DFT results

| Crystal | Space group | System | Functional | Remark | Result | experiment |
|---|---|---|---|---|---|---|
| Pb<sub>3</sub>MgS<sub>4</sub> | P4/mmm | +3% equibiaxial strain in (001) | DFT-HSE06 | - | theoretical E<sub>g</sub> (direct) 0.916 eV; hole conductivity effective mass (directional harmonic mean) 0.159 m₀; E(ε) − E(0) 17.69 meV atom⁻¹; average in-plane stress (tensile positive) 3.563 GPa | - |
| In<sub>5</sub>Ga<sub>3</sub>N<sub>8</sub> | C222 | - | DFT-PBEsol | doubtful: the gap is so narrow that the bands may be crossed or inverted | theoretical E<sub>g</sub> (direct) 0.128 eV | - |
| CaSnTeO6 | P312 | +3% uniaxial strain along [1-100], other dimensions held | RS-DDH | - | theoretical E<sub>g</sub> (direct) 5.605 eV | - |
| Ta<sub>2</sub>O<sub>5</sub> | Cmmm | input structure in space group P2/m | DFT-PBEsol | - | theoretical E<sub>g</sub> (direct) 2.732 eV | Ta2O5 (Amm2): band gap 4.0 eV (powder, diffuse reflectance) |
| C<sub>4</sub>H<sub>9</sub>NO<sub>3</sub> | P2<sub>1</sub>2<sub>1</sub>2<sub>1</sub> | - | rVV10 | - | theoretical E<sub>g</sub> (direct) 4.970 eV | - |
| Tl<sub>2</sub>Ni<sub>3</sub>Se<sub>4</sub> | Fmmm | - | HSE12 | - | theoretical E<sub>g</sub> (direct) 1.377 eV | - |
| Al<sub>2</sub>NP | Pmn2<sub>1</sub> | - | sX-LDA | - | theoretical E<sub>g</sub> (direct) 0.532 eV | - |
| ZrTiSe<sub>2</sub>H<sub>2</sub>Br<sub>2</sub> | R3m | - | HSE06+D3 | - | theoretical E<sub>g</sub> (direct) 2.098 eV | - |
| HgAlInSe<sub>2</sub>Te<sub>2</sub> | C2 | - | DFT-HSE06 | - | theoretical E<sub>g</sub> (direct) 1.633 eV; hole conductivity effective mass (directional harmonic mean) 0.294 m₀ | - |
| KAu<sub>2</sub>P | I-42d | +1.5% equibiaxial strain in (001) | DFT-r2SCAN | - | theoretical E<sub>g</sub> (direct) 1.285 eV | - |
| SnSiO<sub>4</sub> | Cmmm | - | WC | - | theoretical E<sub>g</sub> (direct) 2.306 eV | - |
| Mg<sub>4</sub>HgPbSe<sub>4</sub>Te<sub>2</sub> | Cm | +1.5% equibiaxial strain in (010) | DD-RSH-CAM | - | theoretical E<sub>g</sub> (direct) 2.281 eV | - |
| Cu<sub>4</sub>Al<sub>4</sub>Se<sub>7</sub>S | Imm2 | - | LDA+U | - | theoretical E<sub>g</sub> (direct) 1.227 eV | - |
| Lu<sub>2</sub>Cu<sub>2</sub>SrPbS<sub>6</sub> | Amm2 | under uniaxial strain of +0.75% in the [100] direction | HISS | - | theoretical E<sub>g</sub> (direct) 3.123 eV; hole conductivity effective mass (directional harmonic mean) 1.425 m₀ | - |
| C<sub>5</sub>H<sub>3</sub>BrOS | P2<sub>1</sub>/c | - | DD-r²SCANH+SOC | - | theoretical E<sub>g</sub> (direct) 5.258 eV | - |
| SrTl<sub>2</sub>Se<sub>2</sub>O<sub>8</sub> | R-3m | - | DFT-HSE06 | - | theoretical E<sub>g</sub> (direct) 5.678 eV; hole conductivity effective mass (directional harmonic mean) 2.090 m₀ | - |